Simulation summary

formula & space group & system & experimental value & functional & remark & result \\
\hline
Sc3Ru2Pt & Cmmm & - & - & r²SCAN+rVV10 & - & computed band gap 0.00 eV \\
monoclinic lithium metagermanate & Cc & - & - & PBEsol & - & bulk modulus 71 GPa \\
Ca2TiPtO6 & I4/m & - & - & PBEsol & - & formation energy -2.41 eV/atom \\
trigonal Ag$_2$NaRbSe$_2$ & P-3m1 & - & - & PBEsol & - & elastic constant C44 14.18 GPa; Poisson's ratio (Hill average) 0.296; longitudinal speed of sound in a polycrystal 3.192 km/s; transverse speed of sound in a polycrystal 1.718 km/s; elastic Debye temperature 195.4 K \\
rhombohedral CaLi$_4$Sb$_2$ & R-3m & - & - & PBEsol & - & electron effective mass 0.35 m_e \\
Cd2MnTe3 & P63mc & - & - & PBEsol & not the ground state; without LO-TO splitting & highest zone-center phonon 198 cm-1 \\
cubic Al$_3$Rh & Pm-3n & - & - & r²SCAN & - & resistivity at 300 K 21.0 μΩ cm \\
orthorhombic InZnAgZr & Cmm2 & - & - & PBEsol & - & lattice constant a 4.374 Å; lattice constant b 4.381 Å; lattice constant c 7.628 Å; density 8.617 g/cm³; mean distance to the nearest neighbour 2.799 Å; mean distance from Zr to its 12 nearest neighbours 3.028 Å \\
monoclinic Ba$_2$CN$_2$Br$_2$ & C2/m & -1.5% equibiaxial strain in (001), other strain components zero & - & r²SCAN & - & static dielectric constant 7.3 \\
C15 Co$_2$Zr & Fd-3m & - & formation enthalpy = -107 kJ/mol, or -0.371 eV/atom (298 K, direct synthesis calorimetry) & LDA & doubtful: it includes the strain energy of another functional's geometry & formation energy -0.37 eV/atom \\
cubic In$_2$AuPd & Fm-3m & - & - & HISS+SOC & - & computed band gap 0.00 eV \\
triclinic Pt$_3$Co$_3$Ru$_3$VTa$_2$ & P-1 & - & - & r²SCAN & - & formation energy -0.35 eV/atom \\
Ti4Pt4Ge3Si & Amm2 & - & - & PBEsol & - & lowest optical phonon at the zone centre (negative if imaginary) 87.03 cm⁻¹ \\
hexagonal niobium monosulfide & P-6m2 & (10-10) biaxial strain, ε = -1% & - & HSE06 & - & lowest optical phonon at the zone centre (negative if imaginary) 381.6 cm⁻¹ \\
Ca5Mg3Si4 & P-43m & - & - & r²SCAN & - & density 1.988 g/cm³; mean distance to the nearest neighbour 2.951 Å; lattice constant a 6.855 Å; mean distance from Mg to its 4 nearest neighbours 2.951 Å; mean distance from Ca to its 4 nearest neighbours 2.979 Å \\
Cs2HgGeSe4 & I-4 & - & - & LDA & - & volume 31.9 Å³/atom \\
monoclinic AlZnFe$_3$Ca & P2/m & - & - & r²SCAN+rVV10 & - & magnetic moment 1.24 μB/atom \\
InHI & Immm & - & - & r²SCAN & doubtful: it relaxed to a cell whose proportions differ from the given one's by over 8%; without LO-TO splitting & highest zone-center phonon 4370 cm-1 \\
CdO & Fm-3m & - & - & r²SCAN+D3(BJ) & - & highest zone-centre vibration of the computed cell 466.9 cm⁻¹ \\
tetragonal MnCa$_2$O$_2$Cl$_2$ & I4/mmm & - & - & r²SCAN+rVV10 & - & density of states within about 0.2 eV of the Fermi level 0.221 states/eV per atom; spin polarisation near the Fermi level -73.17 %; largest spin moment on one atom 4.090 μB \\
rhombohedral ScLu$_2$F$_9$ & R-3 & - & - & PBEsol & - & formation energy -3.95 eV/atom \\
tetragonal InSr$_2$BaO & P4/mmm & - & - & SCAN+rVV10 & - & density of states within about 0.4 eV of the Fermi level 0.652 states/eV per atom \\
tetragonal PtRh$_2$Ru & I-4m2 & - & - & SevenNet-0 (machine-learned potential) & - & formation energy 0.01 eV/atom \\
trigonal Sr$_2$CaAs$_2$ & P-3m1 & - & - & LDA & - & elastic Debye temperature 226.1 K \\